Calculated properties

Q: What does DFT-r2SCAN give for Zn3AlRhO6 (space group R3m)?
A: The lattice thermal conductivity along a at 300 K by the Boltzmann equation in r2SCAN is 46.24 W/(m K), the lattice thermal conductivity along b at 300 K by the Boltzmann equation in r2SCAN is 46.24 W/(m K), the lattice thermal conductivity along c at 300 K by the Boltzmann equation in r2SCAN is 14.11 W/(m K), the free path beyond which half of the heat is carried at 300 K by the Boltzmann equation in r2SCAN is 75.7 nm, the mean lattice thermal conductivity with one isotope of each element at 300 K by the Boltzmann equation in r2SCAN is 37.89 W/(m K) and the share of the heat-carrying phonons' scattering that is by four-phonon collisions at 300 K by the Boltzmann equation in r2SCAN is 7.2 %.

Task: estimate the r2SCAN+rVV10 result for RbBiO$_2$ (space group C2/c).
Answer: lattice thermal conductivity along a at 300 K by the Boltzmann equation in r2SCAN 2.56 W/(m K), lattice thermal conductivity along b at 300 K by the Boltzmann equation in r2SCAN 1.33 W/(m K), lattice thermal conductivity along c at 300 K by the Boltzmann equation in r2SCAN 3.77 W/(m K), free path beyond which half of the heat is carried at 300 K by the Boltzmann equation in r2SCAN 38.8 nm, mean lattice thermal conductivity with one isotope of each element at 300 K by the Boltzmann equation in r2SCAN 2.49 W/(m K) and share of the heat-carrying phonons' scattering that is by four-phonon collisions at 300 K by the Boltzmann equation in r2SCAN 8.0 %

Q: What does DFT-r2SCAN give for Cu$_2$BeGeS$_4$ (space group I-42m)?
A: The lattice thermal conductivity along a at 300 K by the Boltzmann equation in r2SCAN is 9.55 W/(m K), the lattice thermal conductivity along b at 300 K by the Boltzmann equation in r2SCAN is 9.55 W/(m K), the lattice thermal conductivity along c at 300 K by the Boltzmann equation in r2SCAN is 8.74 W/(m K), the free path beyond which half of the heat is carried at 300 K by the Boltzmann equation in r2SCAN is 128.5 nm, the mean lattice thermal conductivity with one isotope of each element at 300 K by the Boltzmann equation in r2SCAN is 9.41 W/(m K) and the share of the heat-carrying phonons' scattering that is by four-phonon collisions at 300 K by the Boltzmann equation in r2SCAN is 10.7 %.

Experimentally, BeO (P63mc) has a thermal conductivity of 270 W/(m K) (ceramic, 298 to 573 K). Experimentally, BeO (bromellite, P63mc) has a thermal conductivity of 370 W/(m K) (in the basal plane).
Task: estimate the DFT-r2SCAN result for BeO (beryllia) (space group P4$_2$/mnm).
Answer: lattice thermal conductivity along a at 300 K by the Boltzmann equation in r2SCAN 160.80 W/(m K), lattice thermal conductivity along b at 300 K by the Boltzmann equation in r2SCAN 160.80 W/(m K), lattice thermal conductivity along c at 300 K by the Boltzmann equation in r2SCAN 296.65 W/(m K), free path beyond which half of the heat is carried at 300 K by the Boltzmann equation in r2SCAN 106.7 nm, mean lattice thermal conductivity with one isotope of each element at 300 K by the Boltzmann equation in r2SCAN 207.76 W/(m K) and share of the heat-carrying phonons' scattering that is by four-phonon collisions at 300 K by the Boltzmann equation in r2SCAN 4.3 %

Q: What does DFT-r2SCAN give for Y$_4$TeS$_5$ (space group C2/m)?
A: The lattice thermal conductivity along a at 300 K by the Boltzmann equation in r2SCAN is 3.36 W/(m K), the lattice thermal conductivity along b at 300 K by the Boltzmann equation in r2SCAN is 6.11 W/(m K), the lattice thermal conductivity along c at 300 K by the Boltzmann equation in r2SCAN is 2.38 W/(m K), the free path beyond which half of the heat is carried at 300 K by the Boltzmann equation in r2SCAN is 26.2 nm, the mean lattice thermal conductivity with one isotope of each element at 300 K by the Boltzmann equation in r2SCAN is 3.82 W/(m K) and the share of the heat-carrying phonons' scattering that is by four-phonon collisions at 300 K by the Boltzmann equation in r2SCAN is 6.0 %.

Task: estimate the DFT-r2SCAN result for SrAl(BO3)F2 (space group P-62c).
Answer: lattice thermal conductivity along a at 300 K by the Boltzmann equation in r2SCAN 1.95 W/(m K), lattice thermal conductivity along b at 300 K by the Boltzmann equation in r2SCAN 1.95 W/(m K), lattice thermal conductivity along c at 300 K by the Boltzmann equation in r2SCAN 1.70 W/(m K), free path beyond which half of the heat is carried at 300 K by the Boltzmann equation in r2SCAN 2.5 nm, mean lattice thermal conductivity with one isotope of each element at 300 K by the Boltzmann equation in r2SCAN 1.91 W/(m K) and share of the heat-carrying phonons' scattering that is by four-phonon collisions at 300 K by the Boltzmann equation in r2SCAN 23.4 %

Experiment gives ZnP2 (P43212) a thermal conductivity of 14 W/(m K) (single crystal, 300 K).
Task: estimate the DFT-r2SCAN result for alpha-zinc diphosphide.
Answer: lattice thermal conductivity along a at 300 K by the Boltzmann equation in r2SCAN 20.57 W/(m K), lattice thermal conductivity along b at 300 K by the Boltzmann equation in r2SCAN 20.57 W/(m K), lattice thermal conductivity along c at 300 K by the Boltzmann equation in r2SCAN 17.82 W/(m K), free path beyond which half of the heat is carried at 300 K by the Boltzmann equation in r2SCAN 408.5 nm, mean lattice thermal conductivity with one isotope of each element at 300 K by the Boltzmann equation in r2SCAN 20.24 W/(m K) and share of the heat-carrying phonons' scattering that is by four-phonon collisions at 300 K by the Boltzmann equation in r2SCAN 5.5 %

Task: estimate the DFT-r2SCAN result for antifluorite K2O (space group Fm-3m).
Answer: lattice thermal conductivity along a at 300 K by the Boltzmann equation in r2SCAN 3.88 W/(m K), lattice thermal conductivity along b at 300 K by the Boltzmann equation in r2SCAN 3.88 W/(m K), lattice thermal conductivity along c at 300 K by the Boltzmann equation in r2SCAN 3.88 W/(m K), free path beyond which half of the heat is carried at 300 K by the Boltzmann equation in r2SCAN 10.2 nm, mean lattice thermal conductivity with one isotope of each element at 300 K by the Boltzmann equation in r2SCAN 3.89 W/(m K) and share of the heat-carrying phonons' scattering that is by four-phonon collisions at 300 K by the Boltzmann equation in r2SCAN 15.6 %